- alpha-TeO2 (P41212), element: O: harmonic phonons in HSE06 (as a correction to r2SCAN's) lowest zone-center optical phonon frequency (HSE06, imaginary shown as negative) 56 cm^-1, maximum HSE06 phonon frequency at Γ (no NAC) 814 cm^-1, lowest phonon frequency at cell-doubling wavevectors (HSE06, negative if imaginary) 43 cm^-1, HSE06 most negative phonon frequency (0 if no imaginary modes) 0 cm^-1, phonon ω_max (HSE06) 833 cm^-1, average phonon frequency (HSE06) 329 cm^-1 [observed: highest zone-centre phonon = 786 cm⁻¹ (single crystal, 85 K, Raman scattering)]
- CaFe2O4-type SrSc₂O₄, element: Sr: harmonic phonons in HSE06 (as a correction to r2SCAN's) lowest zone-center optical phonon frequency (HSE06, imaginary shown as negative) 89 cm^-1, maximum HSE06 phonon frequency at Γ (no NAC) 654 cm^-1, lowest phonon frequency at cell-doubling wavevectors (HSE06, negative if imaginary) 60 cm^-1, HSE06 most negative phonon frequency (0 if no imaginary modes) 0 cm^-1, phonon ω_max (HSE06) 672 cm^-1, average phonon frequency (HSE06) 334 cm^-1
- TlPbZrTaO₆ (No. 31), element: Zr: harmonic phonons in HSE06 (as a correction to r2SCAN's) lowest zone-center optical phonon frequency (HSE06, imaginary shown as negative) 26 cm^-1, maximum HSE06 phonon frequency at Γ (no NAC) 856 cm^-1, lowest phonon frequency at cell-doubling wavevectors (HSE06, negative if imaginary) 18 cm^-1, phonon ω_max (HSE06) 856 cm^-1
- Cs₂Mg₃W₄O₁₆ (No. 122), element: Mg: harmonic phonons in HSE06 (as a correction to r2SCAN's) (remark: relaxed again to an a axis 8% longer than its try's) lowest zone-center optical phonon frequency (HSE06, imaginary shown as negative) 15 cm^-1, maximum HSE06 phonon frequency at Γ (no NAC) 1030 cm^-1, lowest phonon frequency at cell-doubling wavevectors (HSE06, negative if imaginary) 13 cm^-1, HSE06 most negative phonon frequency (0 if no imaginary modes) 0 cm^-1, phonon ω_max (HSE06) 1032 cm^-1, average phonon frequency (HSE06) 365 cm^-1
- AlVO₄ (No. 20), element: V: harmonic phonons in HSE06 (as a correction to r2SCAN's) lowest zone-center optical phonon frequency (HSE06, imaginary shown as negative) 20 cm^-1, maximum HSE06 phonon frequency at Γ (no NAC) 1103 cm^-1, lowest phonon frequency at cell-doubling wavevectors (HSE06, negative if imaginary) 13 cm^-1, HSE06 most negative phonon frequency (0 if no imaginary modes) 0 cm^-1, phonon ω_max (HSE06) 1104 cm^-1, average phonon frequency (HSE06) 452 cm^-1